First-principles data

[PBEsol] AuInCr4S8 [F-43m, No. 216], spins alternating (001) planes: density = 5.071 g/cc, mean nearest-neighbor separation = 2.374 Å
[PBEsol] CSi2O6 [C2, No. 5]: calculated bandgap = 6.25 eV
[optB88-vdW] SnPbGe3SiN8 [Pm, No. 6]: effective mass of electrons = 0.22 m₀
[PET-OMat-S (machine-learned potential)] Si5C3Ge2 [R3m, No. 160]: lowest q = 0 optical phonon frequency ν_opt (minus sign if imaginary) = -29.91 cm^-1
[PBEsol] GaAl [R-3m], -3% biaxial strain in the (0001) plane: calculated bandgap = 0.00 eV
[LAK] YSc2AlN4 [I4/mmm, No. 139], +2% uniaxial strain along [100]: effective mass of electrons = 0.32 m₀
[LDA] indium(III) oxide (In2O3) [Pbcn, No. 60], +1% biaxial strain in the (001) plane: effective mass of electrons = 0.13 m₀ [observed: unstrained In2O3 (Ia-3): electron mass 0.3 m_e (density-of-states)]
[PBE] ZrNbCN [P4/mmm]: density of states N(E) averaged over approximately EF ± 0.2 eV = 0.361 states/eV per atom, Fermi-surface average of vF = 7.836 10⁵ m/s
[PBEsol] ordered Ta1.5Nb0.5Se5 [Pm, No. 6]: density of states N(E) averaged over approximately EF ± 0.4 eV = 0.471 states/eV per atom
[LDA] NaMnAs [P4/nmm, No. 129]: volume per atom = 18.2 Å^3/atom [observed: volume 20.87 Å³/atom (diffraction)]
[SCAN] PdS2 [P-3m1] (remark: doubtful: it includes the strain energy of another functional's geometry): relative energy E_rel (reference: Pbca structure) = 103.7 meV/atom
[MACE-MPA-0+D3(BJ) (machine-learned potential)] Sr2ZrO4 [Pbam], +1% biaxial strain in the (010) plane: volume per atom = 15.2 Å^3/atom
[PBE] YGaAl2O6 [R32, No. 155]: calculated bandgap = 2.71 eV
[PBE] Mg3SnSi2N6 [P31m, No. 157], -1% biaxial strain in the (11-20) plane: volume per atom = 11.8 Å^3/atom
[PBE] VPtPd2Si4 [Pm, No. 6]: E_f = -0.49 eV per atom
[LDA] Mo2CoNiSi2 [R-3m] (remark: doubtful: it includes the strain energy of another functional's geometry): E_f = 0.02 eV per atom